DFT results

We ran DFT (r2SCAN) on Ge₂SnSiO₈ (Pmmm, orthorhombic) and found that its volume per atom is 10 A^3/atom. When ZnAg₂Mg (P4/mmm, tetragonal) is calculated with DFT (r2SCAN), the volume per atom is 17 A^3/atom. Experiment gives ZnAg2Mg (Fm-3m) a volume of 16.78 Å³/atom (diffraction). When HgHF (P4/nmm) is calculated with PBEsol+D3, the volume per atom is 12 A^3/atom. When Ca₂BO₃F (R3̄c, rhombohedral) is calculated with PET-OMat-S (machine-learned potential), the volume per atom is 23 A^3/atom.